Crystal  Space group  Case  Functional  Volume [Å³ per atom]  experimental value
CuAu-ordered copper gallium diselenide  -  -  r2SCAN  21.8  CuGaSe2 (I-42d): volume 21.76 Å³/atom (293 K, diffraction)
Cs2P2S6  Immm  -  HSEsol  30.4  -
LiTiO2  No. 141  -  r2SCAN  8.6  -
LaMgBeH7  Cm  -  r2SCAN  10.1  -
Ta5WOs3Cu  No. 160  -  PBE  16.2  -
Ni4H  No. 221  -  r2SCAN  8.9  -
La4Mg3FeNi16  No. 215  -  r2SCAN  14.6  -
Mn2Fe4AlS8  No. 38  -  r2SCAN  20.3  -
NiPoI6  No. 146  -  r²SCAN+rVV10  37.9  -
Na3InS3  No. 15  -  r²SCAN+rVV10  24.6  volume 25.03 Å³/atom (diffraction)
Ti5Sn2Si  No. 140  -  PBE  17.6  -
Cr2VN3  R-3m  -  PBE  8.3  -
KBaMnFe3O7  No. 173  -  r²SCAN+U  12.9  -
ErFe2Si2  No. 139  -  PBE  14.7  -
Cs2Cd2In  No. 139  -  r2SCAN  40.8  -
Sr3Ni  No. 62  -  r2SCAN  42.2  -
FeSbTe  P21/c  -  r2SCAN  21.4  -
PbHg4F6  No. 129  -  r2SCAN  17.9  -
Cs2HgZnF6  R-3m  -  r2SCAN  18.1  -
RhPSe  No. 198  -  r²SCANh  16.3  -
Na3Sr2Bi5Ni2O18  No. 8  -  r²SCAN+U  14.5  -
Cr5MnAs2  No. 115  nonmagnetic calculation  PBE  11.9  -
(C2HN3Cl2)(Cl2)  No. 2  -  r²SCAN+D3  17.3  -
Zr10Pb3Bi5  P-62m  -  r2SCAN  23.6  -
PtRh2O4  No. 13  -  r2SCAN  13.1  -
NiMnF4  No. 140  -  r²SCAN+U  11.2  -
Ca2Fe2RuO8  No. 5  -  r2SCAN  12.2  -
NbVO4  I41/a  -  r²SCAN+rVV10  11.0  -
Pb2Cu2OF6  P1  -  r2SCAN  14.6  -
LuRu2B2  I4/mmm  -  r2SCAN  14.2  -
TiMoBr2Cl4  No. 5  -  r²SCAN+U+rVV10  26.0  -
NaGd2CuS4  No. 63  -  PBE  22.5  -